First-principles data

At the PBEsol level, VCoSi2 (P4/mmm) shows a mass density of 6.021 g/cm^3, an average nearest-neighbour interatomic distance of 2.477 angstrom, a unit-cell parameter a of 3.783 angstrom, a cell length c of 3.200 angstrom and a mean bond length between the V site and its 12 nearest neighbours of 2.543 angstrom.
At the PET-OMat-S (machine-learned potential) level, hexagonal Co$_{3}$Cu$_{3}$InNi (P$\bar{6}$m2, No. 187) (remark: without LO-TO splitting) shows a highest optical phonon frequency at Γ of 273 cm^-1.
At the PBE+D3(BJ) level, trigonal Ga$_{3}$InSe$_{3}$Te (P3m1, No. 156) (+3% biaxial strain in (0001), no Poisson relaxation) shows a strain energy of 13.28 meV per atom and an average of the two in-plane principal stresses (tension taken as positive) of 2.515 GPa.
At the PBE0@PBE level, monoclinic AlGa$_{5}$P$_{6}$ (Cm, No. 8) (under biaxial strain of -2% in the (001) plane) shows a computed band gap of 2.7 eV.
According to CHGNet 0.3.0+D3(BJ) (machine-learned potential), rhombohedral CdCe$_{2}$HgO$_{6}$ (R32, No. 155) (under biaxial strain of +1.2% in the (11$\bar{2}$0) plane) has a strain energy of 1.272 meV per atom and an average of the two in-plane principal stresses (tension taken as positive) of 1.181 GPa.
According to vdW-DF-C09, indium monotelluride-I (-2.25% axial strain in the [110] direction) has a strain energy of 2.166 meV per atom and a uniaxial stress (tension positive) of -0.973 GPa.
According to PBEsol+SOC, a free-standing 2D crystal of HfSe$_{4}$Ta (+3% equibiaxial in-plane strain) has a DOS within ~0.2 eV of E$_{F}$ of 0.456 states/eV per atom.
At the PET-OMat-S (machine-learned potential) level, monoclinic Hf$_{3}$N$_{8}$Si$_{3}$ (Pm, No. 6) shows a min. optical phonon freq. at Γ (imag. as negative) of -133.2 cm^-1.
According to PBEsol, cubic lithia (Fm$\bar{3}$m, No. 225) (remark: without LO-TO splitting) has a highest optical phonon frequency at Γ of 537 cm^-1. Experiment gives Li2O (Fm-3m) a highest zone-centre phonon of 520 cm⁻¹ (antifluorite, powder, Raman spectroscopy).
According to PBE, tetragonal AlFeLa$_{2}$O$_{6}$ (P4/mmm, No. 123) (at p = 20 GPa) (remark: doubtful) has a magnetic moment of 0.2 μ_B/atom.
At the SevenNet-l3i5 (machine-learned potential) level, trigonal AsBrHgNi (P3m1, No. 156) (remark: doubtful: it relaxed to a cell whose proportions differ from the given one's by over 8%) shows an atomic volume of 23 Å^3/atom.
According to LDA, rhombohedral zinc tin nitride (R3m, No. 160) has an atomic volume of 13 Å^3/atom.
At the PBE level, orthorhombic AlAs$_{2}$Ga$_{3}$P$_{2}$ (Pmm2, No. 25) (-1% axial strain in the [001] direction) shows an atomic volume of 22 Å^3/atom.
According to rev-vdW-DF2, SSeI4 (Cmmm) (at 2 GPa) (remark: without LO-TO splitting) has a highest optical phonon frequency at Γ of 275 cm^-1.
According to PBE+D3, β-silicon nitride (P6$_{3}$/m, No. 176) (under biaxial strain of -1.5% in the (0001) plane) has a computed direct gap E$_{g}$,dir of 4.228 eV. When unstrained Si3N4 (cubic spinel, Fd-3m) is measured, the band gap is 4.8 eV (powder, soft X-ray absorption and emission spectroscopy).
At the PBE level, rhombohedral Si$_{9}$Sn$_{5}$ (R3m, No. 160) shows a heat of formation of 0.2 eV atom⁻¹.